Simulation summary

Task: estimate the PBEsol result for YScAlIn3Te6 (C2) (C2 ordering, 53% unlike pairs).
Answer: calculated bandgap 0.00 eV

Q: What does mBJ give for Na2TlNbO4 (I-42m) (+2% (110) biaxial strain, out-of-plane dimension fixed)?
A: The calculated bandgap is 4.85 eV.

Task: estimate the HSE06 result for Sr2Bi2O7 (Imma).
Answer: calculated bandgap 1.62 eV

Q: What does WC give for Ga3O (P6_322)?
A: The calculated bandgap is 0.00 eV.

Task: estimate the r2SCAN result for MnPd6In (I4mm).
Answer: calculated bandgap 0.00 eV

When Mn2V2O7 (C2/m) is measured, the band gap is 1.75 eV (beta, monoclinic thortveitite-like, powder, UV-vis diffuse reflectance).
Q: What does r2SCAN+rVV10 give for beta-manganese(II) pyrovanadate?
A: The calculated bandgap is 0.43 eV.

Task: estimate the HSE06 result for InAl3N2As2 (Cmm2).
Answer: calculated bandgap 0.00 eV

Task: estimate the BLYP result for KLaTi2O6 (Amm2) (lattice fixed to that of KLaZr2O6).
Answer: calculated bandgap 2.38 eV

Q: What does PBEsol give for W3MoSi2 (Fmm2) (lattice fixed to that of Ta3MoSi2)?
A: The calculated bandgap is 0.00 eV.

Task: estimate the HISS result for Ni2Ru7 (Immm).
Answer: calculated bandgap 0.00 eV

Q: What does r2SCAN give for Cr2NbWN4 (P3m1) (biaxially strained by +0.8% in the (0001) plane)?
A: The calculated bandgap is 0.00 eV.

Q: What does LDA give for Sr3Mg2As4 (C2/m)?
A: The calculated bandgap is 0.00 eV.